First-principles data

MACE-MPA-0 (machine-learned potential) run on BaNb2O6Sn in P4/mmm, No. 123 finished: elastic constant C44 = 28.46 GPa, Poisson's ratio (Hill average) = 0.371, longitudinal speed of sound in a polycrystal = 6.170 km/s, transverse speed of sound in a polycrystal = 2.791 km/s, elastic Debye temperature = 387.6 K
SevenNet-0 (machine-learned potential) run on Mn6N2NaZn in P4/mmm, No. 123 (remark: without LO-TO splitting) finished: top optical phonon = 646 cm⁻¹
SCAN run on Mn3Sn2V3 in P-6m2, No. 187, +1.6% equibiaxial strain in (0001) (remark: doubtful) finished: density of states within about 0.2 eV of the Fermi level = 0.723 states/eV per atom, spin polarisation near the Fermi level = 13.47 %, largest spin moment on one atom = 1.776 μB
PBE+D3(BJ) run on 1T-PtSe2 in P-3m1 finished: volume = 20 Å³ per atom [experimental value: volume 20.18 Å³/atom (diffraction)]
DFT-PBEsol run on Hf2YZr in Pmm2, No. 25, +1.2% [001] uniaxial strain finished: volume = 24 Å³ per atom
PET-OMAD-S (machine-learned potential) run on MgPb2TeO6 in Fm-3m, +0.75% biaxial strain in the (001) plane finished: volume = 13 Å³ per atom [experimental value: unstrained MgPb2TeO6 (Fm-3m): volume 12.79 Å³/atom (diffraction)]
PET-MAD-S 1.6+D3(BJ) (machine-learned potential) run on Ba3S6Y2 in I4/mmm, No. 139, under +2.25% shear between [100] and [001] finished: energy relative to the unstrained cell = 0.617 meV/atom, shear stress = 0.287 GPa
DFT (LDA) run on HfSSe in P3m1, No. 156, +1% equibiaxial strain in (0001) finished: calculated smallest direct gap = 1.447 eV
DFT-PBEsol run on Cu5Zn in P-3m1, No. 164, +1.2% equibiaxial strain in (11-20) finished: volume = 12 Å³ per atom
DFT-PBE run on CuNi in P-6m2, at 2.5 GPa finished: volume = 11 Å³ per atom
DFT-r2SCAN run on Pb2W in P6_222, No. 180 finished: density of states at the Fermi level = 0.518 states/eV per atom
PET-OMat-S (machine-learned potential) run on MgMn in Pm-3m, No. 221 (remark: not the ground state) finished: volume = 17 Å³ per atom
DFT-PBEsol run on WS3 in Imma, +2% biaxial strain in the (010) plane finished: calculated band gap = 0.0 eV
DFT (LDA) run on BiSbTe3 in R3m, No. 160 finished: energy of formation = -0.2 eV per atom
DFT-PBEsol run on Cr2MoSi6 in C222, No. 21, ε_biax = +1% in the (010) plane, all other strains zero finished: mean distance to the nearest neighbour = 2.486 Å, shortest distance from Cr to its first shell of neighbours = 2.466 Å, longest distance from Cr to its first shell of neighbours = 2.613 Å
MS2 run on Mg2SSe in P3m1, No. 156 (remark: doubtful: it includes the strain energy of another functional's geometry) finished: energy of formation = -1.5 eV per atom
AM05 run on antifluorite disodium sulfide finished: calculated smallest direct gap = 2.569 eV
DFT-PBEsol run on GeSiO4 in C2, +1.5% uniaxial strain along [001] (remark: doubtful) finished: hole mass (harmonic mean over directions) = 3.355 m_e
DFT-PBE run on CoFe4 in Fmmm, No. 69 finished: lattice constant a = 2.839 Å, lattice constant b = 4.019 Å, lattice constant c = 20.12 Å, density = 8.166 g/cm³, mean distance to the nearest neighbour = 2.454 Å, shortest distance from Co to its first shell of neighbours = 2.449 Å
PBE+D3(BJ) run on Sn2S3Se in P3m1 finished: energy of formation = -0.5 eV per atom
DFT-r2SCAN run on B2 YMg in Pm-3m (remark: without LO-TO splitting) finished: top optical phonon = 230 cm⁻¹
HSE06@PBE run on Al3As6GaIn2 in Cm, No. 8, +2% equibiaxial strain in (010) finished: calculated smallest direct gap = 0.795 eV
DFT-r2SCAN run on F4KNaNi in Fmm2, No. 42, at 5 GPa finished: mean electron mass = 5.10 electron masses
GFN1-xTB (tight binding) run on hcp metallic rhodium in P6_3/mmc, No. 194 finished: elastic constant C44 = 15.53 GPa, Poisson's ratio (Hill average) = 0.404, longitudinal speed of sound in a polycrystal = 4.526 km/s, transverse speed of sound in a polycrystal = 1.815 km/s, elastic Debye temperature = 251.7 K [experimental value: Rh (Fm-3m): transverse speed of sound 3470 m/s; Rh (fcc, Fm-3m): Poisson's ratio 0.26, longitudinal speed of sound 6190 m/s (293 K); Rh (phase not stated): Debye temperature 480 K (calorimetric, Debye fit near T/theta = 0.3)]